Calculated properties

Au1 Cu1 Ge2 Sr1 in I-4m2, +2.25% (001) biaxial strain by DFT-PBEsol → unit-cell edge length a 4.437 Å, c lattice constant 10.17 Å, D_calc 8.185 g/cm^3, mean distance to the closest neighbouring atom 2.710 Å, min. Sr–1NN distance 3.374 Å, longest Sr bond length in the first coordination shell 3.382 Å
ZrSi2-type HfSi2, +1.5% (010) biaxial strain by DFT-r2SCAN → unit-cell edge length a 3.711 Å, lattice constant b 14.42 Å, c lattice constant 3.697 Å, D_calc 7.882 g/cm^3, mean distance to the closest neighbouring atom 2.584 Å, min. Hf–1NN distance 2.721 Å; vs expt.: HfSi2 (Cmcm): a = 3.672, b = 14.57, c = 3.641 Å (diffraction, on the paper's own axes); unstrained HfSi2 (Cmcm): density = 8.03 g/cm³ (theoretical density)
As2 Ca1 in P21/m by DFT-PBEsol → unit-cell edge length a 4.354 Å, lattice constant b 3.774 Å, c lattice constant 8.192 Å, D_calc 4.760 g/cm^3, mean distance to the closest neighbouring atom 2.692 Å, lattice parameter β (conventional cell) 100.1 deg
ZnMoN2 in P63/mmc by DFT-r2SCAN → unit-cell edge length a 2.909 Å, c lattice constant 10.72 Å, D_calc 8.007 g/cm^3, mean distance to the closest neighbouring atom 2.134 Å, min. Mo–1NN distance 2.119 Å, longest Mo bond length in the first coordination shell 2.119 Å
Co1 O6 Pt3 in Cmmm by DFT-HSE06 (remark: not the ground state) → unit-cell edge length a 7.058 Å, lattice constant b 9.901 Å, c lattice constant 3.156 Å, D_calc 11.15 g/cm^3, mean distance to the closest neighbouring atom 2.004 Å, min. O–1NN distance 1.965 Å
C4 Ca3 Co1 in C2/m, -0.5% (100) biaxial strain by DFT-r2SCAN → unit-cell edge length a 15.25 Å, lattice constant b 3.570 Å, c lattice constant 4.589 Å, D_calc 3.103 g/cm^3, mean distance to the closest neighbouring atom 1.835 Å, min. Co–1NN distance 1.800 Å
FeSi2 in Fm-3m by DFT-r2SCAN → unit-cell edge length a 5.343 Å, D_calc 4.877 g/cm^3, mean distance to the closest neighbouring atom 2.314 Å, min. Si–1NN distance 2.314 Å, longest Si bond length in the first coordination shell 2.314 Å; vs expt.: a = 5.43 Å (γ, cubic CaF2 type, metastable phase); FeSi2 (β, orthorhombic, Cmce): density = 4.93 g/cm³ (X-ray)
SnSi2 in Imma, -2.25% biaxial strain in the (001) plane by DFT-r2SCAN → unit-cell edge length a 3.964 Å, lattice constant b 12.06 Å, c lattice constant 5.938 Å, D_calc 4.090 g/cm^3, mean distance to the closest neighbouring atom 2.419 Å, min. Sn–1NN distance 2.571 Å
Cs1 I1 S3 in R3m by DFT-r2SCAN → unit-cell edge length a 7.436 Å, c lattice constant 10.52 Å, D_calc 3.521 g/cm^3, mean distance to the closest neighbouring atom 2.600 Å, average nearest-neighbor distance for sulfur atoms 2.317 Å
CuAu-ordered CuInS2 in P-4m2, +0.5% (001) biaxial strain by DFT-HSE06 → unit-cell edge length a 3.968 Å, c lattice constant 5.487 Å, D_calc 4.660 g/cm^3, mean distance to the closest neighbouring atom 2.380 Å, min. Cu–1NN distance 2.347 Å, longest Cu bond length in the first coordination shell 2.347 Å; vs expt.: unstrained CuInS2 (chalcopyrite, I-42d): density = 4.75 g/cm³; unstrained CuInS2 (P-4m2): a = 3.932, c = 5.498 Å (single crystal, single-crystal X-ray diffraction)
IrRh2Zn in I4/mmm by DFT-r2SCAN → unit-cell edge length a 3.810 Å, c lattice constant 7.546 Å, D_calc 14.05 g/cm^3, mean distance to the closest neighbouring atom 2.681 Å
Ag3 Pd5 in Cmmm by DFT-r2SCAN → unit-cell edge length a 7.881 Å, lattice constant b 8.087 Å, c lattice constant 3.946 Å, D_calc 11.30 g/cm^3, mean distance to the closest neighbouring atom 2.787 Å, min. Ag–1NN distance 2.784 Å
HfSSe in P3m1, at 2 GPa by r2SCAN+D3(BJ) → unit-cell edge length a 3.658 Å, c lattice constant 23.33 Å, D_calc 7.111 g/cm^3, mean distance to the closest neighbouring atom 2.581 Å, min. S–1NN distance 2.528 Å, longest S bond length in the first coordination shell 2.542 Å
Al5 As1 P1 Sb3 in Imm2, pressure: 3 GPa by DFT-r2SCAN → unit-cell edge length a 4.145 Å, lattice constant b 4.147 Å, c lattice constant 29.13 Å, D_calc 4.019 g/cm^3, mean distance to the closest neighbouring atom 2.517 Å, min. As–1NN distance 2.460 Å
chalcopyrite ZnSiN2, pressure: 1.5 GPa by DFT-r2SCAN → unit-cell edge length a 4.434 Å, c lattice constant 8.282 Å, D_calc 4.955 g/cm^3, mean distance to the closest neighbouring atom 1.816 Å, min. Si–1NN distance 1.743 Å, longest Si bond length in the first coordination shell 1.743 Å
fergusonite LuNbO4 in C2/c, +2.4% uniaxial strain along [100] by DFT-r2SCAN → unit-cell edge length a 7.183 Å, lattice constant b 10.81 Å, c lattice constant 5.102 Å, D_calc 7.714 g/cm^3, mean distance to the closest neighbouring atom 1.944 Å, min. Lu–1NN distance 2.286 Å; vs expt.: LuNbO4 (C2/c): a = 6.981, b = 10.827, c = 5.041 Å (single crystal, single-crystal X-ray diffraction, on the paper's own axes)
Hf6 Se3 Te1 in Amm2 by r2SCAN+D3(BJ) → unit-cell edge length a 5.046 Å, lattice constant b 5.045 Å, c lattice constant 17.36 Å, D_calc 10.78 g/cm^3, mean distance to the closest neighbouring atom 2.759 Å, min. Te–1NN distance 2.879 Å
Co1 Ni2 Ru2 in C2/m by DFT-PBEsol → unit-cell edge length a 4.475 Å, lattice constant b 2.586 Å, c lattice constant 10.36 Å, D_calc 10.60 g/cm^3, mean distance to the closest neighbouring atom 2.504 Å, average distance between Co and its 12 nearest neighbours 2.518 Å
Ta3Ir5 in Amm2 by DFT-r2SCAN → unit-cell edge length a 4.536 Å, lattice constant b 5.607 Å, c lattice constant 9.676 Å, D_calc 20.30 g/cm^3, mean distance to the closest neighbouring atom 2.715 Å, min. Ir–1NN distance 2.702 Å
Cd2 Se3 Te1 Zn2 in Pm by DFT-HSE06 → unit-cell edge length a 6.996 Å, lattice constant b 4.261 Å, c lattice constant 7.375 Å, D_calc 5.440 g/cm^3, mean distance to the closest neighbouring atom 2.539 Å, lattice parameter β (conventional cell) 90.01 deg
Ag1 Au1 Cu2 Si4 Sr2 in C222 by DFT-r2SCAN → unit-cell edge length a 6.060 Å, lattice constant b 10.14 Å, c lattice constant 6.075 Å, D_calc 6.398 g/cm^3, mean distance to the closest neighbouring atom 2.619 Å
Cd1 In3 Rh2 in Fmmm by DFT-r2SCAN → unit-cell edge length a 5.996 Å, lattice constant b 9.076 Å, c lattice constant 9.272 Å, D_calc 8.722 g/cm^3, mean distance to the closest neighbouring atom 2.733 Å
Al2 Ga1 Pd1 Sr2 in P-6m2 by DFT-r2SCAN → unit-cell edge length a 4.333 Å, c lattice constant 9.649 Å, D_calc 4.290 g/cm^3, mean distance to the closest neighbouring atom 2.818 Å
Cd2 S1 Te3 Zn2 in C2 by DFT-HSE06 → unit-cell edge length a 13.64 Å, lattice constant b 6.202 Å, c lattice constant 6.195 Å, D_calc 5.446 g/cm^3, mean distance to the closest neighbouring atom 2.538 Å, lattice parameter β (conventional cell) 116.3 deg
C3 N6 Y2 in C2/m, +1.2% (001) biaxial strain by DFT-r2SCAN → unit-cell edge length a 14.47 Å, lattice constant b 3.824 Å, c lattice constant 5.202 Å, D_calc 3.458 g/cm^3, mean distance to the closest neighbouring atom 1.425 Å, min. N–1NN distance 1.209 Å
rocksalt TiC in Fm-3m by DFT-r2SCAN → unit-cell edge length a 4.328 Å, D_calc 4.907 g/cm^3, mean distance to the closest neighbouring atom 2.164 Å; vs expt.: a = 4.32 Å, density = 4.93 g/cm³ (cubic, 293 K)
Cu1 Ir1 Mo3 Ti3 in R3 by DFT-r2SCAN → unit-cell edge length a 6.970 Å, c lattice constant 8.603 Å, D_calc 9.460 g/cm^3, mean distance to the closest neighbouring atom 2.522 Å
S1 Se1 Te4 Zn6 in I222, -2.4% (010) biaxial strain by DFT-HSE06 → unit-cell edge length a 4.154 Å, lattice constant b 7.251 Å, c lattice constant 18.43 Å, D_calc 6.064 g/cm^3, mean distance to the closest neighbouring atom 2.545 Å, min. S–1NN distance 2.435 Å
Se2 Si1 in Ibam, pressure: 6 GPa by r2SCAN+D3(BJ) → unit-cell edge length a 5.524 Å, lattice constant b 8.612 Å, c lattice constant 5.652 Å, D_calc 4.595 g/cm^3, mean distance to the closest neighbouring atom 2.257 Å; vs expt.: Se2 Si1 (phase not stated) at ambient pressure: density = 3.665 g/cm³
KHg2AlS4 in I222, at 0.5 GPa by DFT-r2SCAN → unit-cell edge length a 6.449 Å, lattice constant b 7.533 Å, c lattice constant 8.419 Å, D_calc 4.835 g/cm^3, mean distance to the closest neighbouring atom 2.429 Å, min. Al–1NN distance 2.266 Å
HfZr3N4 in Pmmm by DFT-r2SCAN → unit-cell edge length a 3.227 Å, lattice constant b 4.569 Å, c lattice constant 6.472 Å, D_calc 8.844 g/cm^3, mean distance to the closest neighbouring atom 2.265 Å
Mg1 Ru2 Sc3 in P4/mmm by DFT-r2SCAN → unit-cell edge length a 3.236 Å, c lattice constant 10.83 Å, D_calc 5.289 g/cm^3, mean distance to the closest neighbouring atom 2.811 Å